First-principles data

According to PBEsol+SOC, Co₃Ga [Pm3̄m, no. 221] (-2% biaxial strain parallel to (001)) has a net spin moment of 1.0 μ_B/atom.

According to PBEsol, MgYCu₂ [Fm3̄m, no. 225] has a c44 of 25.31 GPa, a Voigt-Reuss-Hill Poisson ratio ν_VRH of 0.355, a polycrystalline longitudinal elastic wave velocity v_l of 4.433 km s⁻¹, an isotropic aggregate V_S of 2.101 km s⁻¹ and a Debye temperature (elastic) of 270.4 K.

At the PBEsol level, ordered Sn₀.₇₅Ge₀.₂₅ [I4̄2d, no. 122] shows a near-Fermi-level density of states (DOS, window half-width ≈ 0.2 eV) of 0.507 states/eV per atom.

At the r2SCAN level, In₇GaAs₄Bi₄ [Pm, no. 6] shows a volume per atom of 33 Å³/atom.

At the PBEsol level, RuW₃Ni₂Ag₂Al₈ [Fmmm, no. 69] shows a wavenumber of the lowest-lying optical phonon at the Brillouin zone centre (negative if imaginary) of 72.07 cm⁻¹.

At the PBEsol level, CoPt₆Ni [P4/mmm, no. 123] shows a near-Fermi-level density of states (DOS, window half-width ≈ 0.2 eV) of 1.333 states/eV per atom, a spin polarisation of the electronic states near the Fermi level of -30.72 %, a largest atomic spin magnetic moment of 1.972 Bohr magnetons, an orbital moment of the most magnetic element of 0.004 Bohr magnetons, a G_VRH of 110.0 GPa and an E_VRH of 290.7 GPa.

At the HISS level, COSe [R3m, no. 160] (at 4 GPa) shows an effective mass of electrons of 1.06 m_0.

At the WC level, Cd₂Cu₄S₅Se [P3m1, no. 156] (remark: doubtful: it includes the strain energy of another functional's geometry) shows a formation energy of -0.2 eV/atom.

At the r2SCAN level, Ag₂HgSiS₃Te [Cm, no. 8] (+2% biaxial strain parallel to (010)) shows an energy relative to the unstrained structure of 5.077 meV/atom and an average in-plane stress (σ_xx + σ_yy)/2 (tensile > 0) of 1.699 GPa.

Experimentally, unstrained CdSiP2 (chalcopyrite, I-42d) has a hole mass of 0.7 m_e. At the r2SCAN level, chalcopyrite cadmium silicon diphosphide (-2.4% uniaxial strain parallel to [110]) shows a directional harmonic mean hole mass ⟨1/m_h*⟩⁻¹ of 0.312 m_0, an energy relative to the unstrained structure of 4.255 meV/atom and a σ (uniaxial, tension positive) of -2.702 GPa.

According to PET-OMAD-S (machine-learned potential), Sc₃Ga₂Al₃P₈ [Cmm2, no. 35] has a volume per atom of 22 Å³/atom.

According to r2SCAN, PdPtGe [P6₃mc, no. 186] (-2.4% biaxial strain parallel to (0001)) has a computed band gap of 0.0 eV.

At the PBEsol level, Eu2CuAu3Pb4 [C222] shows a computed band gap of 0.0 eV.

According to HSE06, Ba₃NbFe₂S₉ [P3̄m1, no. 164] (at 0.5 GPa) has a computed band gap of 0.0 eV.

At the PET-MAD-S 1.6 (machine-learned potential) level, Fr₂PtF₆ [Fm3̄m, no. 225] shows a volume per atom of 21 Å³/atom.

At the r2SCAN level, SnCdO₂ [P2₁/m, no. 11] shows a volume per atom of 17 Å³/atom.

According to SCAN, VHfCN [R3m] (remark: doubtful: it includes the strain energy of another functional's geometry) has a formation energy of -1.2 eV/atom.

At the PBE0-1/3 level, Cd₂MgZn₃S₆ [Pm, no. 6] shows a computed lowest direct band-gap energy E_dir of 4.068 eV.

At the PBEsol level, WNb4 [C2/m] shows a volume per atom of 17 Å³/atom.

At the MACE-MPA-0 (machine-learned potential) level, MnCr₂B₄ [Immm, no. 71] shows a G_VRH of 207.3 GPa, an E_VRH of 501.2 GPa, a Voigt-Reuss-Hill Poisson ratio ν_VRH of 0.209, a polycrystalline longitudinal elastic wave velocity v_l of 9.579 km s⁻¹, an isotropic aggregate V_S of 5.810 km s⁻¹ and a Debye temperature (elastic) of 963.4 K.

According to r2SCAN+D3(BJ), C₆H₈Cl₆Cu₂N₄ [P1̄, no. 2] (-2.4% biaxial strain parallel to (001)) (remark: not the ground state) has a longest Cl bond length in the first coordination shell of 2.720 Å and an out-of-plane strain normal to (001) of 2.056 %.

At the PET-OMat-S (machine-learned potential) level, TiTa₂Ge₆ [C222, no. 21] (+2.4% uniaxial strain parallel to [001]) shows a volume per atom of 16 Å³/atom.

At the MACE-MPA-0 (machine-learned potential) level, Ag₅Ge [R32, no. 155] shows a G_VRH of 18.93 GPa, an E_VRH of 52.26 GPa, a c11 of 98.63 GPa, a c12 of 67.97 GPa, a c13 of 52.06 GPa and a c33 of 114.6 GPa.

As measured, CaO (Fm-3m) has a volume of 13.95 Å³/atom (298 K, diffraction). At the MACE-MPA-0 (machine-learned potential) level, rocksalt calcia [Fm3̄m, no. 225] shows a volume per atom of 14 Å³/atom.

At the r2SCAN level, Fe₂Pt₃Ni₂ [Cm, no. 8] (-2% biaxial strain parallel to (010)) shows a near-Fermi-level density of states (DOS, window half-width ≈ 0.2 eV) of 0.773 states/eV per atom, a spin polarisation of the electronic states near the Fermi level of -57.32 % and a largest atomic spin magnetic moment of 3.146 Bohr magnetons.

According to HSE06, Ba₂SrSb₂ [P3̄m1, no. 164] has a computed lowest direct band-gap energy E_dir of 1.097 eV and a directional harmonic mean hole mass ⟨1/m_h*⟩⁻¹ of 0.306 m_0.

At the HSE06 level, CuGa2PS2 [I-4m2] (+3% uniaxial strain along [001]) shows a computed lowest direct band-gap energy E_dir of 1.630 eV and a directional harmonic mean hole mass ⟨1/m_h*⟩⁻¹ of 0.404 m_0.

At the r2SCAN+rVV10 level, Hf₃Se₅Te [R3, no. 146] shows a computed band gap of 0.6 eV.

In the lab, unstrained Ba2ReNiO6 (six-layer hexagonal, P3m1) shows an ordered moment of 1.6 μB (for Ni, along c, neutron powder diffraction). According to PBEsol+SOC, Ba₂ReNiO₆ [Fm3̄m, no. 225] (fixed Ba₂UNiO₆ cell) has a near-Fermi-level density of states (DOS, window half-width ≈ 0.2 eV) of 0.755 states/eV per atom, a largest atomic spin magnetic moment of 1.303 Bohr magnetons and a maximum absolute local orbital moment of 0.120 Bohr magnetons.

As measured, Zr2Si (I4/mcm) has a formation enthalpy of -208.36 kJ/mol (298 K). At the LAK level, dizirconium silicide [P6̄2m, no. 189] (remark: doubtful: it includes the strain energy of another functional's geometry) shows a formation energy of -0.7 eV/atom.

According to PET-OMat-S (machine-learned potential), MgHf₂B₆ [P6/mmm, no. 191] has a volume per atom of 10 Å³/atom.

According to PBEsol, MgZrNi₂Sb₂ [R3m, no. 160] has a volume per atom of 18 Å³/atom.